{"formula": "InSbSe2Te", "case": "Sn substituting for Sb in a sheet, 14.3% Sn", "xc": "HSEsol", "remark": "doubtful: the k-mesh, or the interpolation on it, may be too coarse", "net spin magnetization integrated over the cell [μ_B]": 1, "maximum spin magnetic moment on a single atom [μ_B]": 0.165}
{"formula": "SbI3F8", "sg": "P-1, #2", "xc": "SevenNet-0+D3(BJ) (machine-learned potential)", "Voigt–Reuss–Hill shear modulus [GPa]": 3.11, "Hill Young's modulus EH [GPa]": 8.31, "highest Gamma-point phonon wavenumber of the calculated cell [cm⁻¹]": 608.7, "Poisson's ratio (Voigt–Reuss–Hill average)": 0.336}
{"formula": "(11-20) WC-type MoP surface", "case": "4.8 Å thin film", "xc": "PBEsol", "E_vac − EF [eV]": 4.76}
{"formula": "pyrite-type CdS2", "xc": "PBE0", "calculated maximum bandgap in the neighbourhood of the Fermi energy [eV]": 2.947, "calculated energy gap between occupied and unoccupied states [eV]": 2.947}
{"formula": "Hf2SnGeO8", "sg": "Pm, #6", "xc": "r2SCANh", "remark": "doubtful: it includes the strain energy of another functional's geometry", "mixing enthalpy with respect to P21/m HfSnO4 and P21/m HfGeO4 [meV per atom]": 48.84}
{"formula": "YB2C2", "sg": "P4/mbm, #127", "case": "lanthanum at the yttrium position (LaY), 1 of 8 replaced", "xc": "LAK", "density of states within about 0.4 eV of the Fermi energy [states/eV per atom]": 0.172}
{"formula": "Hf2CO", "sg": "R-3m, #166", "xc": "PBE", "density of states within about 0.2 eV of the Fermi energy [states/eV per atom]": 0.257, "average Fermi velocity [10⁵ m/s]": 7.388}
{"formula": "Si3GeN4O2", "sg": "P1", "xc": "PBE", "enthalpy of formation [eV/atom]": -1.32}
{"formula": "HfTaNbC3", "sg": "P3m1, #156", "xc": "r2SCAN", "a-axis length [angstrom]": 3.202, "cell parameter along the c axis [angstrom]": 7.820}
{"formula": "Mg5ZnO6", "sg": "Cmmm", "case": "(010) surface, 12.7 Å film", "xc": "LDA", "remark": "doubtful: it includes the strain energy of another functional's geometry", "surface energy [J/m²]": 1.16}
{"formula": "CSi3", "sg": "R-3, #148", "xc": "r2SCAN", "density of states within about 0.4 eV of the Fermi energy [states/eV per atom]": 0.129}
{"formula": "(0 0 1) LiAlSi surface", "sg": "P4/nmm, #129", "case": "13.2 Å thin film", "xc": "r2SCAN+D3(BJ)", "remark": "doubtful: it includes the strain energy of another functional's geometry", "surface energy [J/m²]": 0.57}
{"formula": "Na2LiSn", "sg": "P63/mmc, #194", "xc": "PET-OMat-S (machine-learned potential)", "minimum optical phonon frequency ω_min at the Γ point (imaginary modes negative) [cm⁻¹]": 45.77}
{"formula": "Co2Ni4P3", "sg": "Amm2, #38", "xc": "PBE", "density of states within about 0.4 eV of the Fermi energy [states/eV per atom]": 0.426}
{"formula": "InScO3", "sg": "P63/mmc, #194", "xc": "LDA", "calculated lowest direct bandgap [eV]": 2.051}
{"formula": "WTaTe4", "sg": "P-6m2, #187", "xc": "rev-vdW-DF2", "a-axis length [angstrom]": 3.605, "cell parameter along the c axis [angstrom]": 13.97}
{"formula": "(11-20) SnGeSeTe surface", "sg": "R3m, #160", "case": "8.3 Å thin film", "xc": "PBEsol", "ionization potential [eV]": 4.67}
{"formula": "TiTaSi2", "sg": "P-6m2, #187", "xc": "PBE", "calculated Eg [eV]": 0.00}
{"formula": "Nb2Br7Cl", "sg": "Cm, #8", "xc": "r2SCAN+D3(BJ)-ATM", "mixing enthalpy with respect to C2/m NbCl4 and C2/m NbBr4 [meV per atom]": 5.956}
{"formula": "CuS2", "sg": "Pa-3, #205", "xc": "LDA", "enthalpy of formation [eV/atom]": -0.30}
{"formula": "(0 1 0) CoPtCu5 surface", "sg": "Cm, #8", "case": "6.5 Å thin film", "xc": "PBEsol", "magnetic moment per atom [μB per atom]": 0.25}
{"formula": "MgLaGa", "sg": "P-62m, #189", "xc": "PBEsol", "density of states within about 0.4 eV of the Fermi energy [states/eV per atom]": 0.499}
{"formula": "(0 1 0) Al4PAs3 surface", "sg": "Cm, #8", "case": "6.0 Å thin film", "xc": "HSE06@PBE", "calculated lowest direct bandgap [eV]": 1.014}
{"formula": "HfTiS4", "sg": "P-3m1", "case": "Sb substituting for Hf, 25% Sb", "xc": "PBE", "remark": "doubtful: the moment doesn't fit the electron count, so bands are partly filled on this k-mesh", "net spin magnetization integrated over the cell [μ_B]": 0.526, "maximum spin magnetic moment on a single atom [μ_B]": 0.076}
{"formula": "(1 0 0) TiNbGe2Si2 surface", "sg": "C2, #5", "case": "4.3 Å thin film", "xc": "PBEsol", "E_vac − EF [eV]": 4.51}
{"formula": "(10-10) hexagonal Laves phase ZrOs2 surface", "case": "13.4 Å thin film", "xc": "r2SCAN", "density of states within about 0.2 eV of the Fermi energy [states/eV per atom]": 1.051}
{"formula": "CdCl2-type NiI2", "sg": "R-3m, #166", "case": "sheet, 1-layer-thick film", "xc": "rev-vdW-DF2", "remark": "not the ground state", "mean nearest-neighbour (NN) spacing [angstrom]": 2.721, "thickness d from the bottommost to the topmost atom [angstrom]": 3.030, "a-axis length [angstrom]": 3.916}
{"formula": "(1 1 1) cuprite-type Ag2O surface", "case": "5.4 Å thin film", "xc": "HSE06+D3(BJ)-ATM", "electron affinity (EA) [eV]": 4.05}
{"formula": "CaSi2", "sg": "Fddd, #70", "xc": "r2SCAN", "mean atomic volume [Å³/atom]": 20.6, "experimental value": "CaSi2 (P-3m1): volume = 22.25 Å³/atom (diffraction)"}
{"formula": "(0 0 1) TiN surface", "case": "12.6 Å thin film", "xc": "AM05", "E_vac − EF [eV]": 2.75, "experimental value": "TiN (Fm-3m): work function = 3.74 eV (approximate value)"}
{"formula": "rutile-type ZrO2", "sg": "P42/mnm", "case": "F substituting for O, under +1% of biaxial strain in the (001) plane, 12.5% F", "xc": "PBEsol", "remark": "doubtful: the moment doesn't fit the electron count, so bands are partly filled on this k-mesh", "calculated maximum bandgap in the neighbourhood of the Fermi energy [eV]": 3.598, "calculated energy gap between occupied and unoccupied states [eV]": 0.000, "experimental value": "undoped ZrO2 (phase not stated): band gap = 5.8 eV"}
{"formula": "pyrite-type SiAs2", "sg": "Pa-3", "case": "neutral C interstitial, 24-atom cell", "xc": "PBE", "largest host-atom relaxation distance [angstrom]": 0.750}